Ti3MoRh2 in P-3m1
functional: AM05
remark: doubtful: it includes the strain energy of another functional's geometry
ΔH$_{f}$: -0.7 eV atom⁻¹

Pd3Ge4 in R-3m
functional: HSE06 hybrid DFT
remark: doubtful: it includes the strain energy of another functional's geometry
ΔH$_{f}$: -0.4 eV atom⁻¹

YNiAl$_{3}$ intermetallic in No. 62
functional: MACE-MPA-0 (machine-learned potential)
ΔH$_{f}$: -0.6 eV atom⁻¹
experiment: formation enthalpy -299 kJ/mol, or -0.6198 eV/atom (high-temperature direct synthesis calorimetry)

calcium lanthanum phosphide CaLa$_{2}$P in No. 166
functional: DFT (PBEsol)
ΔH$_{f}$: -0.7 eV atom⁻¹

B2 ScIr
functional: r2SCAN+rVV10
ΔH$_{f}$: -1.1 eV atom⁻¹
experiment: formation enthalpy -179.4 kJ/mol (powder, direct synthesis calorimetry)

zirconium tantalum tungsten carbide Zr$_{2}$Ta$_{2}$WC$_{5}$ in No. 12
functional: vdW-DF3-opt2
remark: doubtful: it includes the strain energy of another functional's geometry
ΔH$_{f}$: -0.7 eV atom⁻¹

Sc$_{4}$Pt$_{3}$Ga intermetallic in No. 166
functional: HSE06 hybrid DFT
remark: doubtful: it includes the strain energy of another functional's geometry
ΔH$_{f}$: -1.2 eV atom⁻¹

barium gold oxide BaAuO$_{2}$ in No. 166
functional: SevenNet-l3i5 (machine-learned potential)
ΔH$_{f}$: -1.4 eV atom⁻¹

Sb4AsTe7 in P-3m1
functional: r2SCAN meta-GGA
remark: doubtful: it includes the strain energy of another functional's geometry
ΔH$_{f}$: 0.0 eV atom⁻¹

Ti$_{8}$Co$_{3}$Ni intermetallic in No. 12
functional: r2SCAN meta-GGA
ΔH$_{f}$: -0.3 eV atom⁻¹

CrIrAl$_{2}$ intermetallic in No. 225
functional: r2SCAN meta-GGA
ΔH$_{f}$: -0.7 eV atom⁻¹

Mg$_{4}$SnTe$_{4}$Se in No. 8
functional: r2SCAN meta-GGA
ΔH$_{f}$: -0.9 eV atom⁻¹

CoCu$_{3}$Al$_{5}$ intermetallic in No. 119
functional: PET-OMat-S (machine-learned potential)
ΔH$_{f}$: 0.0 eV atom⁻¹

NbWS3Te in Pmm2
functional: revTPSS
remark: doubtful: it includes the strain energy of another functional's geometry
ΔH$_{f}$: -0.7 eV atom⁻¹

zirconium cobalt nickel antimonide Zr$_{2}$CoNiSb$_{2}$ in No. 122
functional: DFT-LDA
remark: doubtful: it includes the strain energy of another functional's geometry
ΔH$_{f}$: -0.7 eV atom⁻¹

CaRh2Al2 in P4/mbm
functional: r2SCAN+rVV10
remark: doubtful: it includes the strain energy of another functional's geometry
ΔH$_{f}$: -0.8 eV atom⁻¹

ScCrW$_{4}$ intermetallic in No. 8
functional: DFT (PBEsol)
ΔH$_{f}$: 0.1 eV atom⁻¹

ReMo2Se6 in Cm, 2D sheet, 1L
functional: r2SCAN+D3(BJ)
ΔH$_{f}$: -0.5 eV atom⁻¹

Ti2Ni-type Hf$_{2}$Rh
functional: DFT (PBEsol)
ΔH$_{f}$: -0.6 eV atom⁻¹
experiment: formation enthalpy -0.693 eV per atom (give or take 0.016)

copper mercury cobalt sulfide Cu$_{3}$HgCo$_{4}$S$_{8}$ in No. 166
functional: r2SCAN meta-GGA
ΔH$_{f}$: -0.4 eV atom⁻¹

Y$_{3}$AgZn$_{2}$ intermetallic in No. 123
functional: HSE06 hybrid DFT
remark: doubtful: it includes the strain energy of another functional's geometry
ΔH$_{f}$: -0.4 eV atom⁻¹

HfAu$_{2}$Al intermetallic in No. 194
functional: HSE06 hybrid DFT
remark: doubtful: it includes the strain energy of another functional's geometry
ΔH$_{f}$: -0.5 eV atom⁻¹

Mn$_{2}$Fe$_{5}$ intermetallic in No. 2
functional: GAM
remark: doubtful: it includes the strain energy of another functional's geometry
ΔH$_{f}$: 0.1 eV atom⁻¹

Rb2PdH4 in P42/mnm
functional: SevenNet-l3i5 (machine-learned potential)
ΔH$_{f}$: -0.3 eV atom⁻¹